Within r²SCAN, Y₄MnFeZn₂C₂ (No. 139) (remark: doubtful) is found to have a shear modulus (VRH average) of 55.25 GPa, an E_Hill of 141.9 GPa, a maximum zone-centre phonon frequency ω_max of the modelled cell of 796.8 1/cm, an isotropic Poisson ratio (VRH) of 0.284, a polycrystalline longitudinal sound velocity of 5.733 km s⁻¹ and a shear sound speed (polycrystalline) of 3.147 km s⁻¹.

Within r²SCAN, InGaAs2 (Pmc21) (remark: without LO-TO splitting) is found to have a highest Γ-point phonon frequency of 254 1/cm.

SrAg₂Sn₂ (No. 139) was studied in r²SCAN, where its formation energy equals -0.38 eV atom⁻¹.

ScLa₂Y (No. 119) was studied in PBEsol, where its formation energy equals 0.07 eV atom⁻¹.

Within PBEsol, Pb₂Ge₂STe₃ (No. 160) is found to have a mean atomic volume of 27.8 A^3/atom.

YZrCu2In2 (P-6m2) was studied in PET-MAD-S 1.6 (machine-learned potential) (remark: without LO-TO splitting), where its highest Γ-point phonon frequency equals 202 1/cm.

Within SevenNet-l3i5 (machine-learned potential), Ba₂ScO₃F (No. 129) is found to have a min. optical phonon freq. at Γ (imag. as negative) of 43.14 1/cm.

Within PBEsol, TaTi₂Mo₉ (No. 71) is found to have a polycrystalline longitudinal sound velocity of 5.972 km s⁻¹, a shear sound speed (polycrystalline) of 2.957 km s⁻¹ and a θ_D from the mean sound velocity of 397.0 K.

KNa₂TlBr₃Cl (No. 6) was studied in SCAN (remark: doubtful: it includes the strain energy of another functional's geometry), where its formation energy equals -1.74 eV atom⁻¹.

Within r²SCAN+D3(BJ), La₄Sb₂S₃ (No. 164) is found to have an average electron effective mass of 0.66 mₑ.

LiAgAl₂Te₄ (No. 82) was studied in LDA (remark: without LO-TO splitting), where its highest Γ-point phonon frequency equals 344 1/cm.

BeCd₃Se₂Te₂ (No. 42) was studied in SG4, where its directional harmonic mean hole mass ⟨1/m_h*⟩⁻¹ equals 0.226 mₑ, its shear modulus (VRH average) equals 18.63 GPa, its E_Hill equals 49.80 GPa, its maximum zone-centre phonon frequency ω_max of the modelled cell equals 449.6 1/cm, its mixing enthalpy with respect to P4̄m2 Be₂SeTe and P4̄m2 Cd₂SeTe equals 14.82 meV/atom and its isotropic Poisson ratio (VRH) equals 0.336.

MgZnO₂ (No. 123) (3 + 3 superlattice) was studied in PBEsol, where its lattice thermal conductivity at 300 K, averaged over x, y and z equals 11.42 W/(m·K), its κ_L perpendicular to c at 300 K equals 12.79 W/(m·K), its c-axis lattice thermal conductivity at 300 K equals 8.664 W/(m·K) and its κ_l,avg (300 K, no isotope scattering) equals 11.60 W/(m·K).

Within PBEsol, ZrTi₃N₂ (No. 74) (at 2 GPa) is found to have an electronic DOS in a window of about ±0.4 eV centered on the Fermi energy of 0.529 states/eV per atom.

Within AK13, In₂AlP₂Sb (No. 8) is found to have an average electron effective mass of 0.16 mₑ.

Ti₃P₄ (No. 62) was studied in PET-OMat-S (machine-learned potential) (remark: without LO-TO splitting), where its highest Γ-point phonon frequency equals 472 1/cm.

Within r²SCAN, MgAgZn₂ (No. 119) (remark: without LO-TO splitting) is found to have a highest Γ-point phonon frequency of 257 1/cm.

MgCdSTe (No. 156) (-0.5% uniaxial strain along [0001]) was studied in HSE06, where its min. optical phonon freq. at Γ (imag. as negative) equals 42.79 1/cm.

InGaAl2P4 (Amm2) was studied in DD-RSH-CAM, where its calculated min. direct gap equals 2.208 eV.

PbSiGe₂ (No. 12) (+1% uniaxial strain along [010]) was studied in PET-OMat-S (machine-learned potential) (remark: without LO-TO splitting), where its highest Γ-point phonon frequency equals 349 1/cm.

CdInPSe (No. 160) was studied in AFQMC, where its cohesive energy (E_coh) equals 2.995 eV atom⁻¹.

Within BLYP+D3(BJ), α-AgGaO₂ is found to have a mean atomic volume of 12.5 A^3/atom. As measured, AgGaO2 (Pna21) has a volume of 13.59 Å³/atom (293 K, diffraction).

SrPbS₂ (No. 123) was studied in HSE06, where its calculated band gap equals 1.26 eV.

TaMo2Pt (Ama2) was studied in PET-MAD-S 1.6 (machine-learned potential), where its min. optical phonon freq. at Γ (imag. as negative) equals 65.12 1/cm.